First-principles data

Au2In2SnSb (R3m, No. 160) by LDA → formation energy -0.10 eV atom⁻¹
Sr2MoO5 (C2, No. 5) by HSE06 → computed band gap 4.49 eV
SrCuSeF (P4/nmm, No. 129) by MS2 → computed minimum vertical band gap 1.537 eV; vs measured: SrCuSeF (P4/nmm): band gap 2.8 eV (film, UV-vis-NIR optical transmission)
Mg4Sn3 (Immm, No. 71), +5.4% shear deformation between [100] and [010] by r2SCAN → mean nearest-neighbor separation 3.066 Å, minimum first-shell coordination distance d_min of Mg 3.019 Å, longest Mg bond length in the first coordination shell 3.341 Å
Sc4PAsBi2 (P2/m), -3% biaxial strain in the (010) plane by LDA → computed band gap 0.00 eV
Cu2Al3 (I4/mmm, No. 139) by r2SCAN → unit-cell parameter a 2.747 Å, c 18.20 Å, density 5.030 g cm⁻³, mean nearest-neighbor separation 2.605 Å
AuPd2AgSn2 (P3m1, No. 156), with the lattice vectors of AuPd2NiSn2 by rMS-RPBEl → density of states within about 0.2 eV of the Fermi energy 0.276 states/eV per atom
CdCr2VO6 (R3), +3% uniaxial strain along [11-20] by r2SCAN (remark: doubtful: the cells may differ in a second way, such as a distortion that only some of them made, so their differences needn't come from the stated change) → ΔE vs. the undeformed cell -5.563 meV per atom
SrLa2Cu3Ag3 (P-62m, No. 189), under uniaxial strain of -1.6% in the [11-20] direction by PBEsol → volume per atom 22.3 Å3/atom
In2ZrI6 (R-3, No. 148) by r2SCAN+rVV10 (remark: doubtful) → direction-averaged hole mass m_h (harmonic mean) 0.712 m₀
NbZrW2C4 (Imma), Imma order with 46% unlike pairs by r2SCAN → formation energy -0.39 eV atom⁻¹
Cs2NaInF6 double perovskite by LDA+U → computed band gap 5.48 eV
cinnabar-type mercury selenide, +1.2% shear deformation between [11-20] and [1-100] by TASK → lowest photon energy hν with α ≥ 10 μm⁻¹ 2.668 eV, optical reflectance for 589 nm light 28.92 %, RI at 589 nm 3.324, extinction coefficient k at 589 nm 0.097, RI at 193 nm 1.062, extinction coefficient k at 193 nm 1.375; vs measured: unstrained HgSe (F-43m): refractive index 3.46 (at 589 nm)
LaLu2Ni4Zn2 (C2/m, No. 12) by PBEsol → volume per atom 17.1 Å3/atom
CdV2O4 (Cmcm) by PBEsol (remark: not the ground state) → bulk modulus B 221 GPa
TaPt (Pm-3m, No. 221) by PBEsol → volume per atom 16.6 Å3/atom
Ag6Pd (R-3, No. 148) by HSE06 → bulk modulus B 97 GPa
YPt2Sn (P63/mmc), -3% uniaxial strain along [1-100] by PBEsol → computed band gap 0.00 eV
Ta8Si (I4/mmm) by HSE12 → density of states within about 0.2 eV of the Fermi energy 0.542 states/eV per atom
W3Sn (Pm-3n, No. 223) by r2SCAN+rVV10 → volume per atom 16.5 Å3/atom
Ga4AlInN6 (Cmmm, No. 65), under uniaxial strain of +1.6% in the [001] direction by r2SCAN → volume per atom 9.9 Å3/atom
ZrRuOsAl (F-43m), on the lattice of ZrRuFeAl by TM → density of states within about 0.2 eV of the Fermi energy 0.780 states/eV per atom, average Fermi velocity 3.955 10⁵ m/s
Ti2N2S (Cmc21, No. 36) by evGW0@PBEsol → computed minimum vertical band gap 3.164 eV
MnPdSeS3 (Cm, No. 8) by LDA → highest spin magnetic moment among all atomic sites 2.632 Bohr magnetons